Calculated properties

- Li₂BeTeBr₂ (P6₃mc): DFT-r2SCAN volume 24.2 Å³/atom
- CoFe₄GaO₈ (cobalt iron gallium oxide) (P2/m): r2SCAN+U volume 10.7 Å³/atom
- RbAuSi₄As₄ (P2/m): r2SCAN+rVV10 volume 24.8 Å³/atom
- BaMnBiF (barium manganese bismuth fluoride) (P4/nmm): DFT-r2SCAN volume 25.6 Å³/atom
- GeSi₂O₆ (I4̄2m): DFT-PBE volume 19.5 Å³/atom
- LiMnVO₄ (lithium manganese vanadium oxide) (Pc): r2SCAN+U volume 13.8 Å³/atom; vs measured: LiMnVO4 (Cmcm): volume = 11.45 Å³/atom (297 K, diffraction)
- LiCu₃VTe₄ (lithium copper vanadium telluride) (P4̄3m): DFT-r2SCAN volume 24.9 Å³/atom
- beryllium silicon nitride (BeSiN₂) (R3m): DFT-r2SCAN volume 8.4 Å³/atom; vs measured: BeSiN2 (Pna21): volume = 8.36 Å³/atom (diffraction)
- Ba3Ir4Sn4 (I-43m): DFT-r2SCAN volume 25.5 Å³/atom
- CrRuO₄ (chromium ruthenium oxide) (P2/c): r2SCAN+U volume 10.1 Å³/atom
- CrO3 (Ama2): r2SCAN+U volume 14.7 Å³/atom; vs measured: volume = 14.71 Å³/atom (diffraction)
- V4Mn3Cu (Im-3m): DFT-r2SCAN volume 13.3 Å³/atom
- Ti₃SiC₄ (Immm): DFT-r2SCAN volume 9.6 Å³/atom
- Zr₃Pb intermetallic (Pm3̄n): DFT-PBE volume 23.1 Å³/atom
- BaPtHg intermetallic (Pnma): DFT-r2SCAN volume 26.8 Å³/atom
- Y₂Pt₃Zn intermetallic (R3̄m): DFT-r2SCAN volume 18.4 Å³/atom
- CuMnOF2 (P1): r2SCAN+rVV10 volume 12.4 Å³/atom
- β-gallium(III) oxide (C2/m): r2SCAN+rVV10 volume 10.4 Å³/atom; vs measured: volume = 10.44 Å³/atom (273 K, diffraction)
- Cs₂WI₆ (cesium tungsten iodide) (I4/mmm): r2SCAN+rVV10 volume 41.4 Å³/atom
- TlBiF₆ (thallium bismuth fluoride) (Amm2): DFT-r2SCAN volume 12.7 Å³/atom
- CoO2 (R-3m): r2SCAN+rVV10 volume 9.8 Å³/atom; vs measured: CoO2 (Cm): volume = 10.12 Å³/atom (diffraction)
- Na₂RuNbO₆ (sodium ruthenium niobium oxide) (P2₁/c): r2SCAN+rVV10 volume 11.1 Å³/atom
- Co₄Mn₁₁O₂₄ (cobalt manganese oxide) (Cm): r2SCAN+U volume 10.3 Å³/atom
- strontium metaborate (SrB₂O₄) (C2/c): DFT-r2SCAN volume 12.3 Å³/atom; vs measured: SrB2O4 (Pbcn): volume = 12.26 Å³/atom (293 K, diffraction)
- BaSrTe₄ (barium strontium telluride) (P4/nbm): DFT-PBE volume 37.4 Å³/atom
- WSi₂N₄ (P6₃/mmc): DFT-r2SCAN volume 10.5 Å³/atom
- LaCo₄B (lanthanum cobalt boride) (P6/mmm): DFT-PBE volume 13.0 Å³/atom
- KNaMn₂O₄ (potassium sodium manganese oxide) (Pm): r2SCAN+U volume 12.3 Å³/atom
- RhP₃H₆ (R3̄c): DFT-r2SCAN volume 9.9 Å³/atom
- PtTe2 (P-3m1): r2SCAN+D4 volume 25.1 Å³/atom; vs measured: volume = 24.43 Å³/atom (diffraction)
- LiBi4CoO8 (P-1): r2SCAN+U volume 13.8 Å³/atom
- Tl₂TcCl₆ (thallium technetium chloride) (Fm3̄m): DFT-r2SCAN volume 26.8 Å³/atom